* Ru2NiSi6 in Immm: r2SCAN meta-GGA DOS near E_F (about ±0.2 eV) 0.301 states/eV per atom
* MoN in P6_3/mmc, point defect W_Mo (site 1 of 2), 6.25% W: DFT-LDA DOS near E_F (about ±0.4 eV) 0.401 states/eV per atom
* antiperovskite Ca3PbO in Pm-3m: MACE-MPA-0 (machine-learned potential) V/N 23.6 A^3/atom; vs expt.: volume 22.77 Å³/atom (diffraction)
* TiNb2CN2 in I4mm, neutral point defect V_Ti, 30-atom cell: DFT (PBE) mean radial shift ⟨Δr⟩ of the defect's first neighbours (negative if inward) 0.088 Å, maximum host-atom displacement 0.123 Å